Crystal  Symmetry  System  Method  Remark  Mean atomic volume [Å3/atom]  experiment
K  Fm-3m  -  PBE+D3(BJ)  -  69.0  K (Im-3m): volume 71.77 Å³/atom (66 K, diffraction)
alpha-quartz SiO2  P3221  -  PBE+D3(BJ)  -  12.6  volume 12.58 Å³/atom (diffraction)
pyrite-type GeO2  -  -  PET-OMAD-S (machine-learned potential)  -  8.7  GeO2 (P42/mnm): volume 9.26 Å³/atom (diffraction)
Ni6In2BiSb  Pmm2  -  r2SCAN meta-GGA  -  15.8  -
NaMgSb  P4/nmm  -  DFT (PBEsol)  -  27.0  volume 27.57 Å³/atom (diffraction)
PtSnReS6  P3m1  -  rev-vdW-DF2  -  19.8  -
PdNiSi2  Pmn21  uniaxial [010] strain of +2.4%  PET-MAD-S 1.6 (machine-learned potential)  -  13.5  -
AlS  I4/mcm  at a pressure of 2 GPa  DFT (PBEsol)  -  18.6  -
RuWO5  P4/nmm  -  MACE-MPA-0 (machine-learned potential)  doubtful: it relaxed to a cell whose proportions differ from the given one's by over 8%  19.2  -
WMo3Se3Te5  Pm  +3% biaxial strain in the (001) plane  r2SCAN+D3(BJ)  -  24.4  -
GaAlN2  P3m1  (11-20) in-plane biaxial strain of -0.75%  DFT (PBE)  -  11.1  -
Ta3W2C5  R-3m  (0001) in-plane biaxial strain of +3%  DFT (PBEsol)  -  11.1  -
TaNbO5  Pmn21  -  DFT-LDA  -  13.5  -
MgZnSi2N4  Pc  -  DFT (PBE)  -  10.7  -
CaMn2Sb2  P-3m1  (0001) in-plane biaxial strain of -1.6%  r2SCAN meta-GGA  -  25.9  -
Bi2Se  P-3m1  (0001) in-plane biaxial strain of +1%  rVV10  -  32.8  -
Zn2HfSnO6  R3  -1.6% biaxial strain in the (10-10) plane  DFT (PBE)  -  11.6  -
CdZn3S4  P3m1  -  DFT (PBE)  -  21.6  -
TiNbRu4Al2  R-3m  -  DFT (PBE)  -  14.5  -
NbRuNiSi2  I-4m2  -  DFT (PBE)  -  14.0  -
CdHgTe2  P3m1  -  Stillinger-Weber (force field)  -  33.8  -
tetragonal HfH2  -  -  r2SCAN meta-GGA  -  8.6  volume 8.79 Å³/atom (diffraction)
TiNbCN  R3m  -  PW91  -  10.6  -
GaB5N5P  P3m1  -  PBE+D3(BJ)  -  10.0  -
SnPb2O6  C2/m  -  DFT (PBEsol)  -  12.8  -
L21 Co2NiGe  -  -  r2SCAN meta-GGA  doubtful  11.3  -
Mg2ZnO3  P-3m1  uniaxial [0001] strain of -0.8%  DFT (PBEsol)  -  9.4  -
NbSnS4  P2/m  at a pressure of 1 GPa  DFT-LDA  -  20.0  -
WVN2  Pmma  -  DFT (PBE)  -  9.5  -
LaOs4As12  Im-3  -  PET-MAD-S 1.6 (machine-learned potential)  -  18.7  -
half-Heusler LaPtBi  -  -  r2SCAN meta-GGA  -  27.8  -
Li2VP2O8  Cc  -  PBE+U  -  12.8  -